Calculated properties

Crystal; Space group; System; Theory; Result; observed
hexagonal diamond Sn; -; -; optB86b-vdW; "elastic tensor component C44 17.00 GPa; Poisson's ratio νH in the Hill approximation 0.272; estimated Vickers hardness (empirical correlation) 3.222 GPa; polycrystalline longitudinal elastic wave velocity vl 3.517 km s⁻¹; transverse sound velocity vt of the polycrystalline aggregate 1.968 km s⁻¹; elastic Debye temperature θD 197.9 K"; "Sn (I41/amd): longitudinal speed of sound 3380 m/s (293 K), transverse speed of sound 1.67 km/s (polycrystal, 295 K); Sn (bct, I41/amd): Vickers hardness 5 kgf/mm² (annealed); Sn (tetragonal, I41/amd): Poisson's ratio 0.33 (298 K); Sn (white, I41/amd): Debye temperature 195 K"
Nb3VC2; P3m1; +1.5% [1-100]/[11-20] shear strain; LDA; "E_strain 1.286 meV/atom; shear stress 2.137 GPa"; -
ScAlO3; Cm; +2% (100) biaxial strain; PBE; "d_max from O to its first coordination shell 2.200 angstrom; (100) out-of-plane strain -2.192 %"; -
Mg2Cd3HgTe6; Cm; +3% (100) biaxial strain; r²SCAN+D3(BJ); computed E_gap 1.04 eV; -